First-principles data

At the r2SCAN+D3(BJ) level, Hf3NbS8 (P2/m, monoclinic) shows a mean atomic volume of 21 Å³/atom.
According to PET-OMat-S (machine-learned potential), CdMnTe2 (Cm, monoclinic) (-1.5% [010] uniaxial strain) has a mean atomic volume of 34 Å³/atom.
At the PBE+D3(BJ) level, GeSiC2 (R3m, rhombohedral) shows a mean atomic volume of 15 Å³/atom.
At the r2SCAN meta-GGA level, Cd6Te5Se (P31m, trigonal) (+2.4% (0001) biaxial strain) shows a mean atomic volume of 35 Å³/atom.
According to rev-vdW-DF2, GeBiSb3S7 (P3m1, trigonal) has a mean atomic volume of 24 Å³/atom.
At the DFT (PBE) level, RuSb4 (P2_1/c, monoclinic) shows a mean atomic volume of 26 Å³/atom.
According to PET-OMat-S (machine-learned potential), AuCrO2 (C2/m, monoclinic) (remark: doubtful: it relaxed to a cell whose proportions differ from the given one's by over 8%) has a mean atomic volume of 13 Å³/atom.
At the DFT (PBE) level, Y2Sc3N5 (C2/m, monoclinic) (-0.75% (001) biaxial strain) shows a mean atomic volume of 13 Å³/atom.
At the EAM (force field) level, CoNi2Cu2 (R3m, rhombohedral) (-0.75% (0001) biaxial strain) shows a mean atomic volume of 11 Å³/atom.
At the WC level, rock-salt GeS (Fm-3m, cubic) shows a mean atomic volume of 19 Å³/atom. Experimentally, GeS (Pnma) has a volume of 20.54 Å³/atom (diffraction).
According to DFT (PBE), Mg4ReGa (F-43m, cubic) has a mean atomic volume of 19 Å³/atom.
At the WC level, Ag4Ga7Al (Amm2, orthorhombic) shows a mean atomic volume of 19 Å³/atom.
According to DFT (PBE), cubic NiAs2 has a mean atomic volume of 16 Å³/atom. In the lab, it shows a volume of 16.01 Å³/atom (diffraction).
At the rev-vdW-DF2 level, SbNbCl4I4 (Pmmm, orthorhombic) shows a mean atomic volume of 32 Å³/atom.
At the r2SCAN meta-GGA level, MgGeN2 (R3m, rhombohedral) (+1.5% (0001) biaxial strain) shows a mean atomic volume of 12 Å³/atom.
At the DFT (PBEsol) level, Ruddlesden-Popper Ba2PbO4 (I4/mmm, tetragonal) shows a mean atomic volume of 18 Å³/atom. When it is measured, the volume is 17.53 Å³/atom (diffraction).
At the DFT (PBE) level, Ti12BCSi4 (P-62m, hexagonal) (+1.6% (0001) biaxial strain) shows a mean atomic volume of 15 Å³/atom.
According to r2SCAN meta-GGA, Mn6FeCu (Pm-3, cubic) (remark: doubtful) has a mean atomic volume of 10 Å³/atom.
At the GFN1-xTB (tight binding) level, Ge7C (Amm2) shows a mean atomic volume of 21 Å³/atom.
At the DFT (PBEsol) level, berlinite (AlPO4) (P3121) (+0.8% biaxial strain in the (0001) plane) shows a mean atomic volume of 13 Å³/atom. When unstrained AlPO4 (P3221) is measured, the volume is 12.88 Å³/atom (298 K, diffraction).
According to PET-OMat-S (machine-learned potential), RhRu4 (R-3m, rhombohedral) has a mean atomic volume of 14 Å³/atom.
At the GFN1-xTB (tight binding) level, Mo2S3Se (R3m, rhombohedral) (-2% (0001) biaxial strain) (remark: doubtful: it relaxed to a cell whose proportions differ from the given one's by over 8%) shows a mean atomic volume of 18 Å³/atom.
At the DFT (PBE) level, Dy2V10Fe3 (P4/mbm, tetragonal) shows a mean atomic volume of 16 Å³/atom.
At the DFT-LDA level, B2 TiRu (Pm-3m) (at 4.5 GPa) shows a mean atomic volume of 14 Å³/atom. Measurements on TiRu (Pm-3m) at ambient pressure find a volume of 14.47 Å³/atom (diffraction).